* Mg3Zn2O5 (space group I4/mmm), neutral Zn-site vacancy, 50-atom cell: r²SCAN mean radial displacement of the defect's first coordination shell (positive outward) 0.144 Å, largest host-atom relaxation distance 0.172 Å
* LiAlO2 (space group P3m1), Pb substituting for Al, 1 in 9: WC net spin magnetisation per cell 1 Bohr magnetons, largest local spin magnetic moment μ_spin 0.164 Bohr magnetons
* ScB12(001) (space group Fm-3m), 11.1 Å film: optB88-vdW calculated Eg 0.00 eV [experiment: bulk ScB12 (phase not stated): band gap = 0 eV (a metal, no gap)]
* WMoSe4 (space group Pm): LDA (remark: doubtful: it includes the strain energy of another functional's geometry) ΔHf -0.67 eV per atom
* MgLiN (space group Imm2), neutral H interstitial, under -2.4% of biaxial strain in the (110) plane, 24-atom cell: GGA-PBE (remark: doubtful: the moment doesn't fit the electron count, so bands are partly filled on this k-mesh) net spin magnetisation per cell 0.530 Bohr magnetons, largest local spin magnetic moment μ_spin 0.098 Bohr magnetons
* NiZrP2(100) (space group P4/nmm), 7.2 Å film: GGA-PBE DOS near EF (about ±0.2 eV) 0.670 states/eV per atom
* ScIn2AlN4, film, in (010) orientation,, about 8 Å thick (on the ordered crystal's own axes), with As for the outermost N: GGA-PBEsol calculated Eg 1.06 eV
* beta-Ge3N4(0001), 6.2 Å film: GGA-PBEsol specific surface energy 2.07 J/m2
* pyrite-type IrO2, In substituting for Ir, 1 in 8: AM05 (remark: doubtful: it includes the strain energy of another functional's geometry) substitutional energy -1.35 eV
* Ta2O5(010) (space group Cmmm), 13.0 Å film: GGA-PBEsol specific surface energy 0.74 J/m2
* AgAsO2(001) (space group C2), 18.9 Å film: GGA-PBEsol specific surface energy 0.32 J/m2
* cubic Ag2O(111) (space group Pn-3m), 8.1 Å film: HSE06 E_vac − E_CBM 4.23 eV
* Ge2Si5C (space group I-4), As substituting for Si (next to 4 Si), 1 in 20: r²SCAN (remark: doubtful) substitutional energy 0.22 eV
* Al5PAs4 (space group R3m): PET-OMat-S (machine-learned potential) volume per atom 23.0 Å³ per atom
* CsInTe3(010) (space group P21/c), 19.9 Å film: LDA E_vac − E_CBM 3.43 eV
* NaHg2(11-20) (space group P6/mmm), 10.3 Å film: GGA-PBE avg. NN distance rNN 3.140 Å, separation of the film's two opposite outermost atomic planes 8.175 Å, minimum interatomic distance 2.988 Å
* In6Te3Se2S (space group Cm), nanosheet, 2 layers: PBE+D3(BJ) (remark: doubtful) E_vac − E_CBM 4.47 eV
* La2YLuO6 (space group P3m1): HSE06@PBE calculated largest energy gap near the Fermi level 5.933 eV, calculated ε(lowest unoccupied) − ε(highest occupied) 5.933 eV
* KCaCO3F (space group P-6m2), neutral O vacancy, 28-atom cell, from the pure elements: GGA-PBE E_form 4.56 eV
* NiCu5 (space group C2/m): MEAM (force field) volume per atom 11.6 Å³ per atom
* B6N3As2P(10-10) (space group P31m), 13.4 Å film: HSE06 calculated minimum direct energy gap 1.149 eV
* NbWGeSi3 (space group Pm), neutral W-site vacancy (next to 4 Ge and 6 Si), 24-atom cell, from the pure elements: GGA-PBE (remark: doubtful: it includes the strain energy of another functional's geometry) E_form 3.35 eV
* MoO3-II, nanosheet, 1 layer: rVV10 E_vac − E_VBM 8.55 eV [experiment: MoO3 (Pnma): ionisation energy = 9.5 eV]
* GaAl5Sb6 (space group Pm), neutral antisite Al on the Sb sublattice (site 6 of 6), 24-atom cell: GGA-PBEsol mean radial displacement of the defect's first coordination shell (positive outward) -0.053 Å, largest host-atom relaxation distance 0.071 Å
* MoGeSi (space group I4mm), (110) surface, 9.3 Å film: WC (remark: doubtful: it includes the strain energy of another functional's geometry) specific surface energy 2.12 J/m2
* Mn2FeSn (space group Ama2): MACE-MPA-0 (machine-learned potential) volume per atom 14.2 Å³ per atom
* SnSSe (space group P63mc), nanosheet, 1 layer: PBEsol+D3(BJ) (remark: doubtful) E_vac − E_VBM 6.24 eV
* In2GaSe2S, sheet: PET-MAD-S 1.6 (machine-learned potential) ΔHf -0.67 eV per atom
* Bi3SbSeTe5(010) (space group Cm), 8.6 Å film: PBE+D3 (remark: doubtful: it includes the strain energy of another functional's geometry) specific surface energy 0.48 J/m2
* Cs2Sn2Cl3Br3 (space group Amm2): SCAN calculated Eg 1.33 eV [experiment: CsSnCl1.5Br1.5 (alloy, Pm-3m): band gap = 2.26 eV (diffuse reflectance)]
* Bi2Se (space group P-3m1), Fe substituting for Bi (site 3 of 4), 12.5% Fe: LDA DOS near EF (about ±0.4 eV) 0.629 states/eV per atom, spin polarization P close to the Fermi level -24.13 %, net spin magnetisation per cell 1.905 Bohr magnetons, largest local spin magnetic moment μ_spin 1.831 Bohr magnetons
* Li9Bi2Sb(001) (space group Immm), 21.0 Å film: GGA-PBEsol E_vac − E_CBM 3.34 eV